[HSE06@PBE] PbSb2O6-type calcium metaantimonate, uniaxially strained by +1.5% along [1-100]: theoretical bandgap energy = 4.54 eV [lab value: unstrained CaSb2O6 (P-31m): band gap 5.0 eV (powder, optical)]